Simulation summary

DFT-PBEsol predicts that CoNi<sub>2</sub>Pd (P4/mmm) (+2% equibiaxial strain in (001), other strain components zero) has a mean distance to the nearest neighbour of 2.492 Å, a shortest distance from Co to its first shell of neighbours of 2.451 Å and a longest distance from Co to its first shell of neighbours of 2.614 Å.
SevenNet-0 (machine-learned potential) gives Cs<sub>2</sub>TcFCl<sub>5</sub> (I4mm) a volume of 31.5 Å³ per atom.
r2SCAN+D3(BJ) predicts that La<sub>2</sub>Te<sub>2</sub>S (R-3m) (biaxial ε<sub>∥</sub> = +3%, (0001) plane) has a volume of 36.5 Å³ per atom.
DFT-PBEsol predicts that Nb<sub>4</sub>W<sub>5</sub>Co (P4/mmm) has a volume of 15.8 Å³ per atom.
DFT-r2SCAN gives Y<sub>3</sub>NbO<sub>7</sub> (Pnma) a hole mass (harmonic mean over directions) of 2.946 m_e.
DFT-PBEsol predicts that HgZnSeTe (Pmn21) (-0.5% uniaxial strain along [100]) has a density of states within about 0.2 eV of the Fermi level of 0.020 states/eV per atom, an energy relative to the unstrained cell of 0.126 meV/atom and a uniaxial stress, positive in tension of -0.246 GPa.
r2SCAN+D3(BJ)-ATM gives K<sub>2</sub>CdTiO<sub>4</sub> (I-4) (remark: doubtful) a hole mass (harmonic mean over directions) of 6.311 m_e.
DFT-PBEsol gives Sr<sub>2</sub>CaNAs (Imma) a calculated band gap of 0.28 eV.
vdW-DF2 gives N (nitrogen) (Pa-3) a volume of 18.1 Å³ per atom.
Tersoff (force field) gives Ge (germanium) (C2/m) (remark: without LO-TO splitting) a top optical phonon of 339 cm⁻¹. In the lab, Ge (Fd-3m) shows a highest zone-centre phonon of 301 cm⁻¹ (Raman spectroscopy).
DFT-PBEsol predicts that V<sub>3</sub>Cr<sub>4</sub> (R-3) has a density of states within about 0.4 eV of the Fermi level of 0.857 states/eV per atom.
HSEsol gives CsCl-type CoFe (biaxial ε<sub>∥</sub> = +1.5%, (110) plane) a net moment of 2.48 μB per atom. As measured, unstrained CoFe (CsCl type (B2), Pm-3m) has a saturation moment per atom of 2.35 μB (atomically ordered).
SevenNet-l3i5 (machine-learned potential) predicts that Hg<sub>2</sub>Ge<sub>2</sub>PAs<sub>3</sub> (Pc) has a transverse speed of sound in a polycrystal of 1.694 km/s and an elastic Debye temperature of 192.1 K.
vdW-DF-C09 gives Y<sub>2</sub>Ni<sub>4</sub>AlSi<sub>3</sub> (P-4m2) (+1.6% equibiaxial strain in (001), other strain components zero) (remark: doubtful) a density of states within about 0.2 eV of the Fermi level of 0.544 states/eV per atom.
DFT-r2SCAN gives Hf<sub>4</sub>MoWPb<sub>2</sub> (P4/mmm) (biaxial ε<sub>∥</sub> = +1%, (100) plane) a volume of 20.5 Å³ per atom.
DFT-r2SCAN gives MgZn<sub>6</sub>S<sub>6</sub>Se (R3m) a calculated smallest direct gap of 2.199 eV.